Simulation summary

With MACE-MPA-0 (machine-learned potential), we obtain for In$_4$Al$_2$B$_2$Sb$_3$As$_5$ (#38) a volume of 25.8 Å³/atom.
Calculations on PbSb$_2$O$_6$ (#162) (3 GPa) with PBE yield a volume of 14.7 Å³/atom. In the lab, PbSb2O6 (P-31m) at ambient pressure shows a volume of 14.54 Å³/atom (diffraction).
Calculations on Ba$_2$H$_3$NO$_6$ (#189) with PBEsol yield a volume of 13.0 Å³/atom. As measured, it has a volume of 13.09 Å³/atom (150 K, diffraction).
Calculations on MgCdCu2O4 (Pm) (Pm order with 46% unlike pairs) with PBEsol yield a volume of 12.3 Å³/atom.
Calculations on Ag3CuAu8 (C222) with PBE yield a volume of 20.3 Å³/atom.
With PBEsol, we obtain for CoNiGeSi (Pmc21) a volume of 12.3 Å³/atom.
Calculations on SnZrAs2I2 (P2/m) (+3% biaxial strain parallel to (100)) with PBE+D3(BJ) yield a volume of 30.1 Å³/atom.
With PBEsol, we obtain for Ag$_3$VO$_4$ (#2) ((001) plane strained biaxially by +3%) (remark: doubtful: it relaxed to a cell whose proportions differ from the given one's by over 8%) a volume of 14.4 Å³/atom. In the lab, unstrained Ag3VO4 (C2/c) shows a volume of 14.55 Å³/atom (153 K, diffraction).
With LDA, we obtain for Si2N2O (Cmc21) a volume of 11.8 Å³/atom. Experimentally, it has a volume of 11.81 Å³/atom (diffraction).
Calculations on ordered AlP$_{0.5}$Sb$_{0.5}$ (#160) (8 GPa) with PBEsol yield a volume of 22.2 Å³/atom.
Calculations on BaSi$_6$N$_8$ (#44) ((100) plane strained biaxially by +1%) with r²SCAN yield a volume of 12.1 Å³/atom.
Calculations on Cs2PdI6 (I4/mmm) with PBEsol yield a volume of 39.0 Å³/atom.
With PBE+U, we obtain for Fe$_2$VF$_9$ (#164) a volume of 14.9 Å³/atom.
Calculations on NaMg4Sc (F-43m) with SevenNet-0 (machine-learned potential) yield a volume of 25.5 Å³/atom.
With revTPSS, we obtain for Fe$_3$Si (#221) a volume of 11.0 Å³/atom. Experimentally, Fe3Si (Fm-3m) has a volume of 11.34 Å³/atom (diffraction).
With PBE, we obtain for Ga$_3$AlP$_2$Sb$_2$ (#25) a volume of 25.2 Å³/atom.